Calculated properties

wurtzite BeTe (space group P6$_{3}$mc, hexagonal) by GGA-PBEsol => average volume per atom 22.1 Å^3/atom
zinc-blende BP (space group F$\bar{4}$3m, cubic) by GFN1-xTB (tight binding) => average volume per atom 12.0 Å^3/atom; vs experimental value: volume 11.77 Å³/atom (diffraction)
Na$_{2}$O (space group Fm$\bar{3}$m, cubic) by GGA-PBEsol => average volume per atom 14.2 Å^3/atom; vs experimental value: volume 14.25 Å³/atom (diffraction)
MgCdS$_{2}$ (space group P3m1, trigonal) by GGA-PBEsol => average volume per atom 23.7 Å^3/atom